Crystal, Symmetry, Case, Functional, Remark, Result, lab value
monoclinic ordered Sn0.75Si0.75Ge0.5C, #8, "point defect V(Sn)[0] (next to 4 C), 36-atom cell", PBEsol, doubtful: the cell isn't fully relaxed, average DOS within approximately ±0.4 eV of the Fermi level 0.230 states/eV per atom, -
rhombohedral LaAu4AgGa2, #166, "point defect La(i)[0], 32-atom cell, from the pure elements", r2SCAN, doubtful, defect formation enthalpy ΔH_f 1.37 eV, -
orthorhombic LaPdGa2Si(100) surface, #44, 8.4 Å film, v2-sregTM, -, workfunction 3.99 eV, -
orthorhombic Ru2AgCu3, #38, -, r2SCAN+SOC, -, computed band-gap energy 0.00 eV, -
trigonal Ta2WCo9, #164, -, PBEsol, -, average DOS within approximately ±0.4 eV of the Fermi level 0.943 states/eV per atom; G_VRH 163.5 GPa; E_Hill 411.9 GPa; C11 526.5 GPa; C12 178.2 GPa; C13 152.1 GPa, -
tetragonal Mg5Pt3(101) surface, #140, 7.0 Å film, r2SCAN, -, E_surf 1.14 J/m², -
orthorhombic Mn2PtAg, #22, -, SOGGA11, -, mean atomic volume 16.0 Å3/atom, -
cubic KH, #225, -, r2SCAN+D3(BJ), -, mean atomic volume 21.8 Å3/atom, volume = 23.15 Å³/atom (diffraction)
rhombohedral VMn3Te8, #166, "two-dimensional structure, 1 layer", vdW-DF-C09, -, workfunction 4.76 eV, -
hexagonal Pt2Si3, #194, "point defect Pb(Pt), 25% Pb", HSE06, -, average DOS within approximately ±0.4 eV of the Fermi level 0.234 states/eV per atom, -
ThSi2-type YSi2, -, "point defect Al(Si), 1 in 20", PBEsol, -, substitution energy 0.03 eV, -
BaCuSF, -, "(100) film, about 8 Å thick", optB86b-vdW, -, electron affinity χ 2.09 eV, -
rhombohedral Ti5VAlC3, #160, "point defect Ti(V)[0], 40-atom cell", PBEsol, -, average displacement of first-nearest-neighbor atoms away from the defect site 0.025 Å; largest atomic shift in the host crystal 0.227 Å, -
monoclinic ordered PtS0.75Se1.25, #6, -, LDA, -, average DOS within approximately ±0.4 eV of the Fermi level 0.170 states/eV per atom, -
monoclinic ordered GaTe0.25S0.75, #8, "two-dimensional structure, 2 layers", SCAN, -, computed band-gap energy 1.35 eV, -
rhombohedral Pd2Se3(0001) surface, #167, 8.2 Å film, LDA, -, workfunction 5.43 eV, -
D03 Fe3Ga, #225, "point defect Cr(Fe) (next to 8 Fe), 1 in 24", PBEsol, doubtful, substitution energy 0.44 eV, -
trigonal Rb2NaIrCl6, #164, -, HSE06, -, computed band-gap energy 3.68 eV, -
Sc2Cu2Bi, P4/mbm, "(101) surface, 5.0 Å film", HSE06, doubtful: it includes the strain energy of another functional's geometry, E_surf 1.29 J/m², -
monoclinic FrVTe2(001) surface, #15, 8.5 Å film, HISS, doubtful: this k-mesh is coarse for a metal, ionisation energy 5.23 eV, -
hexagonal BaNi3, #194, -, PET-OMat-S (machine-learned potential), -, mean atomic volume 19.7 Å3/atom, -
tetragonal CaPd4P2, #136, "point defect Sc(Ca), 1 in 4", r2SCAN, -, average DOS within approximately ±0.4 eV of the Fermi level 0.509 states/eV per atom, -
rhombohedral PdAuIn, #166, -, HSEsol+SOC, -, average DOS within approximately ±0.2 eV of the Fermi level 0.347 states/eV per atom, -
trigonal Ti4CSb2P, #164, "point defect O(i)[0], 32-atom cell, from the pure elements", SCAN+rVV10, doubtful: it includes the strain energy of another functional's geometry, defect formation enthalpy ΔH_f -1.43 eV, -
tetragonal Nb5Mo4Ru(110) surface, #123, 6.8 Å film, HSE06, doubtful: it includes the strain energy of another functional's geometry, E_surf 3.00 J/m², -
SC16 GaAs, Pa-3, "Ge substituting for As, 1 in 16", r2SCAN+D3(BJ)-ATM, doubtful: it includes the strain energy of another functional's geometry, substitution energy 1.07 eV, -
BaSe, Pm-3m, -, HSE06, -, computed band-gap energy 2.10 eV, "BaSe (phase not stated): band gap = 3.42 eV (2 K, indirect, X-Γ)"
Co2Pt2NiAl, -, "(110)-oriented film, about 8 Å thick, with Ti for the outermost Al", PBEsol, -, average DOS within approximately ±0.2 eV of the Fermi level 1.050 states/eV per atom; spin polarisation near the Fermi level -34.35 %; maximum atom-resolved spin moment 2.054 μB, -
monoclinic Y2FeC2(001) surface, #12, 11.3 Å film, r2SCAN+rVV10, -, computed band-gap energy 0.00 eV, -
tetragonal Mg4NbPd5, #123, -, HSEsol, -, computed band-gap energy 0.00 eV, -
tetragonal Pt6CuSb, #123, "point defect Rh(Pt) (next to 4 Cu and 8 Pt), 1 in 24", HSE06, doubtful: it includes the strain energy of another functional's geometry, substitution energy 0.23 eV, -
trigonal CsNaPbF6, #149, "point defect H(i)[0], 27-atom cell", GW (G0W0@r2SCAN), -, computed energy gap between occupied and unoccupied states 3.841 eV, -